Q: What does PET-OMAD-S (machine-learned potential) give for a (0001)-oriented surface of quartz-type germanium dioxide (d_slab = 17.1 Å)?
A: The E_surf is 0.6 J/m².

Q: What does r²SCAN+rVV10 give for Cs4Ag2SbBi (Amm2, orthorhombic)?
A: The m_h* (harmonic average over directions) is 1.544 mₑ.

Q: What does r²SCAN+rVV10 give for manganese pyrovanadate (C2/m, monoclinic)?
A: The largest local spin magnetic moment μ_spin is 3.828 μB.
As measured, Mn2V2O7 (alpha, triclinic, P-1) has an ordered moment of 5.19 μB (single crystal, for Mn, 4 K, single-crystal neutron diffraction refinement).

Task: estimate the r2SCAN result for a (11-20)-oriented surface of silver cobalt oxide (R-3m, rhombohedral) (d_slab = 7.1 Å).
Answer: electron affinity 4.5 eV